Simulation summary

Formula, Symmetry, Case, Method, Remark, Result, lab value
monoclinic Li₂CoCl₄, "P2/m, No. 10", -, r²SCAN+U and HSE06, -, ν of the strongest IR band 201 cm⁻¹; infrared intensity I_IR of the strongest IR-active phonon 553 km/mol; IR intensity summed over all modes 1787 km/mol; frequency of the highest polar LO mode 364 cm⁻¹, -
trigonal FePdSbO₆, "P3̄1c, No. 163", -, r²SCAN+U, -, Fe c-axis RMS displacement at 298 K 0.065 Å; u_rms of Fe perpendicular to c at 298 K 0.065 Å; Pd c-axis RMS displacement at 298 K 0.055 Å; u_rms of Pd perpendicular to c at 298 K 0.047 Å; Sb c-axis RMS displacement at 298 K 0.061 Å; u_rms of Sb perpendicular to c at 298 K 0.049 Å, -
Ti2O(PO4)2, P-1, -, r²SCAN, -, specific heat at constant volume at 298 K 0.693 kJ/(kg K), -
orthorhombic Mg₅Se₄S, "Immm, No. 71", -, r²SCAN, without LO-TO splitting, highest-frequency Γ mode without LO–TO splitting 319 cm⁻¹, -
tetragonal BaCdSbF, "P4/nmm, No. 129", holes, HSE06 with spin–orbit coupling, -, peak τ-scaled power factor σS²/τ at 300 K 5.3 ×10¹⁰ W/(m K² s); peak τ-scaled power factor σS²/τ at 600 K 16 ×10¹⁰ W/(m K² s); peak τ-scaled power factor σS²/τ at 900 K 30 ×10¹⁰ W/(m K² s), -
trigonal RbGeIO₆, "P312, No. 149", 600 K, r²SCAN, -, a-axis phonon thermal conductivity κ_ph 3.9 W/m-K; lattice contribution to the b-axis thermal conductivity 3.9 W/m-K; κ_L along c 0.73 W/m-K, -
CaCuScSeS2, Cmcm, -, HSE06 with spin–orbit coupling, -, intrinsic thermopower at 900 K with a scattering rate proportional to the density of states -242 uV/K, -
α-cristobalite SiO₂, "P4₁2₁2, No. 92", -, r²SCAN, -, ε_s 3.9, "static permittivity 3.81 (cristobalite, ceramic, microwave frequency)"
tetragonal Ag₂CdSiO₄, "I4̄, No. 82", -, r²SCAN, -, calculated direct gap E_g^dir 1.06 eV, -
monoclinic BaSi(PO₄)₂, "C2/m, No. 12", -, r²SCAN, -, rms atomic displacement of barium per Cartesian direction at 0 K 0.038 Å; rms atomic displacement of silicon per Cartesian direction at 0 K 0.040 Å; rms atomic displacement of phosphorus per Cartesian direction at 0 K 0.037 Å; rms atomic displacement of oxygen per Cartesian direction at 0 K 0.055 Å, -
sphalerite ZnSe, -, conduction electrons, PBEsol on HSE06 bands, -, multivalley density of states effective mass (300 K) 0.14 m₀; effective DOS N_eff (T = 300 K) 0.12 ×10¹⁹ per cm³; calculated Seebeck coefficient S at 300 K and 1 × 10¹⁸ cm⁻³ -210 uV/K; calculated maximum power factor S²σ at T = 300 K 5.3 μW/(cm K²); ion-clamped dielectric constant 6.20; total dielectric constant (electronic + ionic) 9.3, -
triclinic Sn₂Se₃S, "P1̄, No. 2", -, r²SCAN+rVV10, without LO-TO splitting, highest-frequency Γ mode without LO–TO splitting 297 cm⁻¹, -
rhombohedral KBrF₆, "R3̄m, No. 166", holes, r²SCAN with spin–orbit coupling, -, "Seebeck coefficient (1e+18 cm⁻³ doping, 600 K) 791 uV/K; Seebeck coefficient (1e+19 cm⁻³ doping, 600 K) 593 uV/K; Seebeck coefficient (1e+20 cm⁻³ doping, 600 K) 395 uV/K; Seebeck coefficient (1e+21 cm⁻³ doping, 600 K) 201 uV/K", -
monoclinic Sr₃P₃N₇, "P2/c, No. 13", 300 K, r²SCAN, -, frequency at 50% cumulative lattice thermal conductivity for 100 nm grains 75 cm⁻¹; frequency at 90% cumulative lattice thermal conductivity for 100 nm grains 523 cm⁻¹, -
monoclinic AgPdO₂, "P2/m, No. 10", -, r²SCAN with spin–orbit coupling, "The undoped crystal's own electrons and holes change the coefficient by 10 μV/K or more up to 10¹⁸ per cm³ at 300 K, up to 10²⁰ at 600 K and up to 10²¹ at 900 K, and the second set's often at heavier doping and lower temperature too. Those values, of which some even have their sign reversed, hang on the gap, and on giving electrons and holes the same relaxation time. r2SCAN usually makes a gap too narrow. HSE06 gives these bands a gap of 1.23 eV", "undoped electrical conductivity normalised by relaxation time τ (third principal axis, 300 K) 0.012 ×10¹⁸ per Ω m s; undoped electrical conductivity normalised by relaxation time τ (third principal axis, 600 K) 0.42 ×10¹⁸ per Ω m s; undoped electrical conductivity normalised by relaxation time τ (third principal axis, 900 K) 1.7 ×10¹⁸ per Ω m s", -
C7H7CaNO6, C2/c, electrons, r²SCAN with spin–orbit coupling, "The electrons are so heavy that they may hop rather than move in bands, which the calculation assumes", peak τ-scaled power factor σS²/τ at 300 K 8.4 ×10¹⁰ W/(m K² s); peak τ-scaled power factor σS²/τ at 600 K 10 ×10¹⁰ W/(m K² s); peak τ-scaled power factor σS²/τ at 900 K 10 ×10¹⁰ W/(m K² s), -
WSe2, P-6m2, electrons, HSE06 with spin–orbit coupling, -, "Seebeck coefficient (1e+18 cm⁻³ doping, 600 K) -654 uV/K; Seebeck coefficient (1e+19 cm⁻³ doping, 600 K) -456 uV/K; Seebeck coefficient (1e+20 cm⁻³ doping, 600 K) -266 uV/K; Seebeck coefficient (1e+21 cm⁻³ doping, 600 K) -115 uV/K", -
monoclinic BiMgVO₅, "P2₁/c, No. 14", holes, r²SCAN with spin–orbit coupling, -, "Seebeck coefficient (1e+18 cm⁻³ doping, 600 K) 801 uV/K; Seebeck coefficient (1e+19 cm⁻³ doping, 600 K) 603 uV/K; Seebeck coefficient (1e+20 cm⁻³ doping, 600 K) 404 uV/K; Seebeck coefficient (1e+21 cm⁻³ doping, 600 K) 203 uV/K", -
apatite-type Ba₅V₃O₁₂Cl, -, 300 K, r²SCAN, -, a-axis lattice thermal conductivity of a single 100 nm grain 0.87 W/m-K; b-axis κ_ph within one 100 nm crystallite 0.87 W/m-K; κ_L ∥ c (within one 100 nm grain) 1.1 W/m-K, -
triclinic SrMoN₃, "P1, No. 1", 300 K, r²SCAN, -, force from third-order IFCs as % of that from second-order IFCs at classical thermal displacements 15; four-phonon share of heat-carrying phonon scattering in per cent 9; percentage contribution of tunneling to thermal conductivity 3, -
Zn(NO3)2, Pa-3, -, r²SCAN, -, rms atomic displacement of zinc per Cartesian direction at 0 K 0.049 Å; rms atomic displacement of nitrogen per Cartesian direction at 0 K 0.055 Å; rms atomic displacement of oxygen per Cartesian direction at 0 K 0.069 Å, -
triclinic AgCo₂F₆, "P1̄, No. 2", -, r²SCAN+U, -, Ag phonon band center 132 cm⁻¹; Co phonon band center 221 cm⁻¹; F phonon band center 264 cm⁻¹, -
orthorhombic BiAsS₃, "Pnma, No. 62", -, HSE06 with spin–orbit coupling, -, intrinsic conductivity per unit relaxation time (σ/τ) at T = 900 K 0.0049 ×10¹⁸ per Ω m s, -
tetragonal FeSc(AsO₄)₂, "I4̄m2, No. 119", -, r²SCAN+U and HSE06, -, ε_s 19.2, -
Sr3Sc4O9, R3, -, r²SCAN, -, frequency of the highest polar LO mode 732 cm⁻¹, -
orthorhombic CaCu₂O₃, "Pmmn, No. 59", 300 K, r²SCAN, -, median heat-carrier speed in the most thermally conductive direction 2.2 km s⁻¹; median relaxation time of heat-carrying phonons along the highest-κ direction 3.8 ps, -
LiAlSi2O6·H2O, P1, -, r²SCAN, -, ion-clamped dielectric constant 2.31; phonon contribution to the static permittivity 2.50; refractive index n 1.52; birefringence 0.016; reflectance in the transparent region below the gap 0.042; α_e 10.6 Å³ per formula unit, "LiAlSi2O6(H2O) (bikitaite): refractive index 1.51 (at 589 nm, least principal value)"
orthorhombic RbLiO, "Pnma, No. 62", -, r²SCAN, -, mean atomic volume 16.9 Å3/atom, volume 17.11 Å³/atom (diffraction)
CsSbO(OH)4, P-1, -, r²SCAN, without LO-TO splitting, highest-frequency Γ mode without LO–TO splitting 3696 cm⁻¹, -
trigonal Mg₂Ga₂Se₃S₂, "P3̄m1, No. 164", -, r²SCAN+rVV10, -, average on-site harmonic force constant for magnesium 82 N/m; average on-site harmonic force constant for gallium 171 N/m; average on-site harmonic force constant for selenium 117 N/m; average on-site harmonic force constant for sulfur 142 N/m, -
orthorhombic K₂CuAs, "Cmcm, No. 63", holes, r²SCAN with spin–orbit coupling, "The undoped crystal's own electrons and holes change the coefficient by 10 μV/K or more up to 10¹⁸ per cm³ at 900 K, and the second set's often at heavier doping and lower temperature too. Those values hang on the gap, and on giving electrons and holes the same relaxation time. r2SCAN usually makes a gap too narrow. HSE06 gives these bands a gap of 1.87 eV", "Seebeck coefficient (1e+18 cm⁻³ doping, 600 K) 754 uV/K; Seebeck coefficient (1e+19 cm⁻³ doping, 600 K) 556 uV/K; Seebeck coefficient (1e+20 cm⁻³ doping, 600 K) 360 uV/K; Seebeck coefficient (1e+21 cm⁻³ doping, 600 K) 175 uV/K", -
hexagonal Ge₂Sb₂Te₅, -, conduction electrons, HSE06 with spin–orbit coupling, -, "Seebeck coefficient (1e+18 cm⁻³ doping, 300 K) -310 uV/K; Seebeck coefficient (1e+19 cm⁻³ doping, 300 K) -169 uV/K; Seebeck coefficient (1e+20 cm⁻³ doping, 300 K) -68 uV/K; Seebeck coefficient (1e+21 cm⁻³ doping, 300 K) -60 uV/K", -